First-principles data

Task: estimate the mBEEF result for orthorhombic Pb$_{2}$CdSSe$_{2}$ (Imm2).
Answer: formation energy from the elements -0.51 eV atom⁻¹

Q: What does PBEsol give for rhombohedral Ca$_{2}$CuO$_{2}$Br (R$\bar{3}$m) (remark: without LO-TO splitting)?
A: The highest-frequency Γ mode without LO–TO splitting is 642 1/cm.

Q: What does vdW-DF3-opt2 give for cubic ordered MgTe$_{0.75}$S$_{0.25}$ (P$\bar{4}$3m) (remark: doubtful)?
A: The m$_{h}$* (harmonic average over directions) is 0.617 m_e.

Task: estimate the MS-B86bl result for GdFe2 (F-43m).
Answer: density of states N(E) averaged over approximately E$_{F}$ ± 0.2 eV 1.001 states/eV per atom, spin polarization near E$_{F}$ -55.41 % and maximum spin magnetic moment on a single atom 7.155 μB

Q: What does rVV10 give for monoclinic SnPdTe$_{3}$S (Cm)?
A: The D$_{calc}$ is 6.609 g cm⁻³, the mean NN distance is 2.827 Å, the unit cell dimension a is 7.183 Å, the lattice constant b is 4.126 Å, the lattice parameter c is 10.85 Å and the lattice parameter β (conventional cell) is 90.89 degrees.

Q: What does HSE06 give for rhombohedral Mn (R$\bar{3}$m)?
A: The atomic volume is 10.2 A^3/atom.
In experiments on Mn (I-43m), the volume is 12.21 Å³/atom (298 K, diffraction).

Task: estimate the HSE06 result for CuGeP2 (I-42d) (remark: without LO-TO splitting).
Answer: highest-frequency Γ mode without LO–TO splitting 369 1/cm

Q: What does HSE06+D3 give for GaCl2I (P-1) (at 2 GPa)?
A: The calculated E$_{g}$ is 4.16 eV.